Computed values

trigonal PbSi5C6 (space group #156), -1.6% biaxial strain in the (10-10) plane | GGA-PBEsol | c 15.50 angstrom | D_calc 5.200 g/cm^3 | average distance from each atom to its closest neighbor 1.881 angstrom | shortest bond length from C to its first coordination sphere 1.809 angstrom | distance from C to its farthest first-shell neighbor 1.932 angstrom | out-of-plane strain ε⊥ for the (10-10) orientation 0.667 %
tetragonal strontium bismuth tantalum oxide, at 2 GPa | GGA-PBEsol | calculated lowest direct band-gap energy E_dir 2.554 eV; vs expt.: SrBi2Ta2O9 (Cmc21) at ambient pressure: band gap 3.94 eV (photoconductivity)
tetragonal La2AlRuO6 (space group #123) | PET-OMat-S (machine-learned potential) | atomic volume 11.8 A^3/atom
chalcopyrite silver gallium ditelluride | r²SCAN | D_calc 5.860 g/cm^3 | average distance from each atom to its closest neighbor 2.679 angstrom | a 6.357 angstrom | c 12.14 angstrom | ⟨d⟩ from the Te site to its 4 NNs 2.714 angstrom; vs expt.: density 6.05 g/cm³ (chalcopyrite, X-ray), a = 6.301, c = 11.96 Å (chalcopyrite, 298 K)
B3 aluminum monophosphide, -3% uniaxial strain along [110] | LDA (remark: without LO-TO splitting) | highest phonon wavenumber at q = 0 (without LO–TO splitting) 455 cm-1; vs expt.: unstrained AlP (F-43m): zone-centre TO phonon 54.6 meV (300 K)
monoclinic HfTi7Si8 (space group #6), +1% uniaxial strain along [010], other dimensions held | GGA-PBEsol | density of states within about 0.4 eV of the Fermi energy 0.392 states/eV per atom | energy relative to the unstrained structure 1.191 meV atom⁻¹ | tension-positive uniaxial stress 2.692 GPa
orthorhombic BaSrTi2O6 (BST 50/50) (space group #38) | B3LYP | calculated Eg 3.57 eV; vs expt.: BaSrTi2O6 (alloy, Pm-3m): band gap 3.46 eV (film, optical absorption edge)
BiBr3 (space group P63/m) | r²SCAN | D_calc 5.095 g/cm^3 | average distance from each atom to its closest neighbor 2.915 angstrom | a 9.305 angstrom | c 3.900 angstrom | ⟨d⟩ from the Bi site to its 9 NNs 3.251 angstrom; vs expt.: BiBr3 (P21/c): density 5.6 g/cm³
Heusler MnNi2Ge (space group #225), at 5 GPa | GGA-PBEsol | total magnetic moment per atom 0.93 μB per atom
cubic Cu2AuIn (space group #216), at 8 GPa | GGA-PBEsol (remark: without LO-TO splitting) | highest phonon wavenumber at q = 0 (without LO–TO splitting) 187 cm-1
cubic LiLaHfTiO6 (space group #216) | MACE-MPA-0 (machine-learned potential) | minimum optical phonon frequency ω_min at the Γ point (imaginary modes negative) -225.2 cm-1
WC-type molybdenum monophosphide, -3% biaxial strain in the (0001) plane, other dimensions held | PET-MAD-S 1.6 (machine-learned potential) | energy relative to the unstrained structure 35.33 meV atom⁻¹ | direction-averaged in-plane stress σip (positive for tension) -13.85 GPa
Ga2Al2AsSb3 (space group R3m), -2.25% uniaxial strain along [0001] | GGA-PBEsol | atomic volume 26.9 A^3/atom
tetragonal InLiO (space group #123), at 10 GPa | GGA-PBEsol | relative change in volume ΔV/V0 -10.10 %
rhombohedral Mg5Zn2O7 (space group #166) | GGA-PBEsol | enthalpy of formation -2.41 eV per atom
orthorhombic Rb2MnSnO3 (space group #62) | PBE+U | enthalpy of formation -1.68 eV per atom
monoclinic SiGe5N8 (space group #6) | GLLB-SC (remark: doubtful) | hole conductivity effective mass (directional harmonic mean) 5.429 mₑ
BN (boron nitride), two-dimensional (2D) nanosheet, +1% biaxial strain in its plane | Tersoff (force field) | energy relative to the unstrained structure 5.967 meV atom⁻¹ | mean normal membrane stress (tension positive) 3.452 N/m
tetragonal Ga2AlNAs2 (space group #119) | r²SCAN | hole conductivity effective mass (directional harmonic mean) 0.154 mₑ
rhombohedral AgGaOTe (space group #160) | LDA | D_calc 7.485 g/cm^3 | average distance from each atom to its closest neighbor 2.498 angstrom | a 3.096 angstrom | c 25.75 angstrom | ⟨d⟩ from the Te site to its 6 NNs 3.089 angstrom
rhombohedral NaSbO3 (sodium metaantimonate) (space group #161) | GGA-PBE | calculated Eg 1.11 eV; vs expt.: NaSbO3 (ilmenite, R-3): band gap 3.6 eV
rhombohedral NaLiTa2O6 (space group #155) | GGA-PBEsol | enthalpy of formation -2.73 eV per atom
rock-salt hafnium(IV) carbide (space group #225) | AM05 | enthalpy of formation -1.00 eV per atom; vs expt.: formation enthalpy -225.9 kJ/mol, or -1.171 eV/atom (cubic, 298 K)
rhombohedral TiAl3O6 (space group #146) | HSE03 | largest single-site spin moment (m_max) 0.920 μB